Calculated properties

WC predicts that Ba2BiSbS6 (space group C2/m) (remark: doubtful) has a density of states N(E) averaged over approximately EF ± 0.2 eV of 0.166 states/eV per atom.

PBE gives SnSi3C2Ge2 (space group Pm) ((010)-plane biaxial strain: -1.6%) a density of states N(E) averaged over approximately EF ± 0.2 eV of 0.045 states/eV per atom.

PBEsol predicts that LaRu2Cd2B (space group P4/mmm) has a density of states N(E) averaged over approximately EF ± 0.2 eV of 0.654 states/eV per atom, a GH of 63.52 GPa, a Hill-averaged Young's modulus of 164.8 GPa, an elastic modulus C11 of 271.8 GPa, an elastic modulus C12 of 64.27 GPa and an elastic modulus C13 of 91.43 GPa.

When LaMn2Ge2 (I4/mmm) is measured, the ordered moment is 3.13 μB (ThCr2Si2-type tetragonal, for Mn, 28 K, powder neutron diffraction). LDA gives LaMn2Ge2 (space group I4/mmm) a density of states N(E) averaged over approximately EF ± 0.2 eV of 0.642 states/eV per atom, an electron spin polarization in an energy window around EF of -7.04 % and a maximum local spin moment of 1.738 μ_B.

r2SCAN gives PdTeSe (space group P3m1) ((11-20)-plane biaxial strain: +1%) a density of states N(E) averaged over approximately EF ± 0.2 eV of 0.465 states/eV per atom.

SCAN predicts that TaNbCN (space group P4/mmm) has a density of states N(E) averaged over approximately EF ± 0.2 eV of 0.394 states/eV per atom and an average Fermi velocity of 8.526 10⁵ m/s.

PBE predicts that CuMg4As3 (space group P-6m2) (external pressure of 2 GPa) has a density of states N(E) averaged over approximately EF ± 0.2 eV of 0.178 states/eV per atom.

rSCAN predicts that CrTiHfN3 (space group Imm2) ((001)-plane biaxial strain: -1%) has a density of states N(E) averaged over approximately EF ± 0.2 eV of 0.297 states/eV per atom, an electron spin polarization in an energy window around EF of -19.53 % and a maximum local spin moment of 2.644 μ_B.

SCAN predicts that NbMoN2 (space group P-3m1) has a density of states N(E) averaged over approximately EF ± 0.2 eV of 0.392 states/eV per atom and an average Fermi velocity of 6.160 10⁵ m/s.

LDA gives TaNbRu2 (space group I4/mmm) (at 10 GPa) a density of states N(E) averaged over approximately EF ± 0.2 eV of 1.064 states/eV per atom and an average Fermi velocity of 4.238 10⁵ m/s.

SCAN gives gold (space group Im-3m) (remark: doubtful) a density of states N(E) averaged over approximately EF ± 0.2 eV of 0.272 states/eV per atom.

rev-vdW-DF2 predicts that TaVS5 (space group I4mm) (external pressure of 6 GPa) has a density of states N(E) averaged over approximately EF ± 0.2 eV of 0.505 states/eV per atom.